Q: What does r2SCAN meta-GGA give for Be$_{4}$O$_{3}$Te in P$\bar{4}$3m?
A: The E$_{form}$ is -1.54 eV per atom.

Q: What does r2SCAN meta-GGA give for AgBiF$_{2}$S in Cmcm?
A: The E$_{form}$ is -1.46 eV per atom.

Task: estimate the MS0 result for FrLuTe2 in P63/mmc.
Answer: E$_{form}$ -1.37 eV per atom

Q: What does DFT (PBEsol) give for the In-Pt-Ag compound In$_{2}$PtAg in P4/mmm?
A: The E$_{form}$ is -0.19 eV per atom.

Task: estimate the r2SCAN meta-GGA result for ordered CdAs$_{0.75}$P$_{1.25}$ in P2.
Answer: E$_{form}$ -0.15 eV per atom

Q: What does DFT-LDA give for K2MgBr2I2 in I4/mmm?
A: The E$_{form}$ is -1.77 eV per atom.

Task: estimate the optB88-vdW result for BaSrCa$_{2}$Ge$_{2}$ (barium strontium calcium germanide) in Pmn2$_{1}$ (remark: doubtful: it includes the strain energy of another functional's geometry).
Answer: E$_{form}$ -0.70 eV per atom

Q: What does TM give for Cu$_{2}$MgO$_{4}$Si in C2/m?
A: The E$_{form}$ is -1.88 eV per atom.

Q: What does HSE06 hybrid DFT give for Ba$_{2}$MgO$_{6}$Se in Fm$\bar{3}$m?
A: The E$_{form}$ is -2.06 eV per atom.

Task: estimate the r2SCAN meta-GGA result for ordered Hg$_{0.25}$Cd$_{0.75}$Te in Pmm2.
Answer: E$_{form}$ -0.47 eV per atom

Q: What does r2SCAN+SOC give for the La-Ga compound LaGa$_{2}$ in Fd$\bar{3}$m?
A: The E$_{form}$ is -0.64 eV per atom.
Measurements on LaGa2 (P6/mmm) find a formation enthalpy of -207 kJ/mol, or -0.7151 eV/atom (298.15 K, liquid gallium solution calorimetry).

Task: estimate the r2SCAN+SOC result for TaMo$_{2}$N$_{3}$ (tantalum molybdenum nitride) in R32.
Answer: E$_{form}$ -0.72 eV per atom

Task: estimate the r2SCAN+rVV10 result for K$_{2}$YCoO$_{4}$ (potassium yttrium cobalt oxide) in Pm (remark: doubtful: it includes the strain energy of another functional's geometry).
Answer: E$_{form}$ -2.04 eV per atom

Q: What does rSCAN give for Mg$_{2}$ZnHgS$_{4}$ (magnesium zinc mercury sulfide) in P$\bar{4}$2m (remark: doubtful: it includes the strain energy of another functional's geometry)?
A: The E$_{form}$ is -1.14 eV per atom.

Q: What does r2SCAN+D3(BJ) give for NaAlVO$_{4}$ (sodium aluminum vanadium oxide) in I$\bar{4}$?
A: The E$_{form}$ is -2.65 eV per atom.

Q: What does vdW-DF-cx give for CNV$_{2}$ in Amm2?
A: The E$_{form}$ is -0.63 eV per atom.

Task: estimate the PET-OMat-S (machine-learned potential) result for AsGa$_{4}$NP$_{2}$ in R3m.
Answer: E$_{form}$ -0.23 eV per atom

Q: What does DFT (PBEsol) give for YInSe$_{3}$ (yttrium indium selenide) in R3c?
A: The E$_{form}$ is -1.13 eV per atom.

Q: What does r2SCAN meta-GGA give for ZrGa2In in P4/mmm?
A: The E$_{form}$ is -0.38 eV per atom.

Task: estimate the r2SCAN+SOC result for C$_{2}$Hf$_{2}$In$_{2}$Ti$_{3}$V in Fmmm.
Answer: E$_{form}$ -0.56 eV per atom

Q: What does DFT (PBEsol) give for Ca$_{3}$HfZr$_{2}$N$_{6}$ (calcium hafnium zirconium nitride) in C2/m?
A: The E$_{form}$ is -1.68 eV per atom.

Q: What does HSE06 hybrid DFT give for LaAlSi (lanthanum aluminum silicide) in P$\bar{6}$m2?
A: The E$_{form}$ is -0.77 eV per atom.

Task: estimate the r2SCAN+SOC result for TiS$_{3}$ (titanium sulfide) in P2$_{1}$/m (remark: doubtful: it includes the strain energy of another functional's geometry).
Answer: E$_{form}$ -1.16 eV per atom

Task: estimate the r2SCAN+D4+SOC result for Ba3ZnCdSb4 in Cm.
Answer: E$_{form}$ -0.93 eV per atom